DFT results

* monoclinic NiPtAs4 (nickel platinum arsenide) in P21/c, #14, As-site Sn (next to 1 As, 2 Ni and 1 Pt), substitution level 1/16: DFT (PBEsol) lattice constant a 5.868 Å, lattice constant b 5.889 Å, lattice constant c 5.896 Å, mean distance from the doped site to its 4 nearest neighbours 2.564 Å, change in volume per atom 1.630 %
* hexagonal NbWB4 (niobium tungsten boride) in P-6m2, #187, neutral vacancy on the B sublattice (site 5 of 6), pure-element reservoirs, 48-atom supercell: PET-MAD-S 1.6 (machine-learned potential) defect formation energy -0.05 eV
* monoclinic Ir3Te2Se4 in Cm, #8: DFT (PBEsol) energy of formation -0.34 eV per atom
* LiFeAs, (100) film, about 8 Å thick, with Ag for the outermost Li: DFT (LDA) work function 4.80 eV
* rhombohedral AlGaO3 (aluminum gallium oxide) in R-3, #148: LAK calculated band gap 5.19 eV [observed: AlGaO3 (alloy, R-3c): band gap = 6.45 eV (film, XPS energy-loss onset)]
* orthorhombic ordered Ta0.5Nb0.5WSi4 in Cmm2, #35, (010) facet, 12.0 Å thick: DFT (PBEsol) mean distance to the nearest neighbour 2.546 Å, distance between the film's outermost nuclei 10.37 Å, shortest distance between two atoms 2.494 Å
* hexagonal ordered Si0.5Sn0.5 in P-6m2, #187, (0001) facet, 7.0-Å-thick slab passivated with hydrogen: DFT (PBEsol) ionization potential 4.54 eV
* Cu3Ti-type SnCu3: RPBE density of states within about 0.2 eV of the Fermi level 0.264 states/eV per atom
* hexagonal WC in P-6m2: DFT (PBE) density of states within about 0.2 eV of the Fermi level 0.146 states/eV per atom
* tetragonal CoNa5SO2 in P4/mmm, #123: DFT (PBE) largest spin moment on one atom 1.756 μB
* orthorhombic AgCu2Sn intermetallic in Pmn21, #31, (100) facet, 8.9 Å thick: DFT (PBE) work function 4.56 eV
* triclinic Re3S4Cl in P-1, #2, 2D sheet, 1 monolayer: DFT (LDA) ionization potential 6.95 eV
* TiN (titanium nitride), N-site Se, substitution level 1/16: DFT (LDA) (remark: doubtful: it includes the strain energy of another functional's geometry) substitution energy 5.86 eV
* MnP-type VS, (100) facet, 8.8 Å thick: DFT (PBEsol) density of states within about 0.2 eV of the Fermi level 0.823 states/eV per atom
* orthorhombic ordered Pb2SnSe2Te0.5S0.5 in Amm2, #38: DFT (PBEsol) density 7.533 g/cm³, mean distance to the nearest neighbour 2.945 Å, lattice constant a 6.097 Å, lattice constant b 6.097 Å, lattice constant c 18.28 Å, mean distance from Te to its 6 nearest neighbours 3.089 Å
* Cs2TiPCl in P-6m2, (11-20) surface, 8.5 Å film: WC net moment 0.19 μB per atom
* LiH2N in P42/ncm, Mn substituting for Li, 25% Mn: PBE+D3(BJ) (remark: doubtful: the moment doesn't fit the electron count, so bands are partly filled on this k-mesh) net spin moment of the cell 4.239 μB, largest spin moment on one atom 3.734 μB
* monoclinic PbSnI4 (lead tin iodide) in P2/m, #10: PBEsol+D3 (remark: doubtful: it includes the strain energy of another functional's geometry) energy of formation -0.89 eV per atom
* Mo3SeS5, 2D sheet: DFT (PBE) (remark: doubtful) electron affinity 4.31 eV
* hexagonal PtCu intermetallic in P-6m2, #187, (11-20) facet, 8.2 Å thick: DFT (PBE) work function 4.95 eV
* orthorhombic YSc2N3 (yttrium scandium nitride) in Cmcm, #63, (001) facet, 4.7 Å thick: B3LYP calculated smallest direct gap 2.149 eV
* trigonal TiWC (titanium tungsten carbide) in P3m1, #156, (11-20) facet, 6.0 Å thick: DFT (PBE) mean distance to the nearest neighbour 2.061 Å, distance between the film's outermost nuclei 4.596 Å, shortest distance between two atoms 2.000 Å
* monoclinic ordered AlAs0.75Sb0.25 in Cm, #8, (010) facet, 4.1 Å thick: DFT (r2SCAN) electron affinity 3.63 eV
* tetragonal Sr2TiNbO6 (strontium titanium niobium oxide) in P4/mmm, #123, neutral vacancy on the O sublattice (next to 2 Ti), supercell size: 30 atoms: DFT (LDA) density of states within about 0.4 eV of the Fermi level 0.307 states/eV per atom